β-WP₂, (100) biaxial strain, ε = -1% by DFT-HSE06 → calculated bandgap energy 0.00 eV [observed: unstrained WP2 (Cmc21): band gap 0 eV (a metal, no gap)]
TaWMo2P4 (Fmm2) by DFT-r2SCAN → near-Fermi-level density of states (DOS, window half-width ≈ 0.2 eV) 0.390 states/eV per atom
tetragonal MgYZn₂Pb (I4̄m2, tetragonal) by DFT-PBEsol → cell volume per atom 21.1 A^3/atom
orthorhombic ordered Sn₀.₇₅Si₀.₂₅O₂ (Cmmm, orthorhombic), fixed Sn₃GeO₈ cell by DFT-r2SCAN → calculated smallest direct gap 1.652 eV
ilmenite-type ZnGeO₃, +3% (112̄0) biaxial strain, out-of-plane dimension fixed by DFT-PBEsol (remark: without LO-TO splitting) → highest-frequency Γ mode without LO–TO splitting 643 cm-1
orthorhombic Ti₅NbC₂N₄ (Amm2, orthorhombic) by DFT-HSE06 → calculated bandgap energy 0.00 eV
CdP2 (Pna21), -1.5% uniaxial strain along [010] by DFT-PBEsol → cell volume per atom 22.7 A^3/atom [observed: unstrained CdP2 (Pna21): volume 23.07 Å³/atom (diffraction)]
NaAlAsH (P63mc), +2% uniaxial strain along [11-20], other dimensions held by DFT-r2SCAN → static dielectric constant 10.4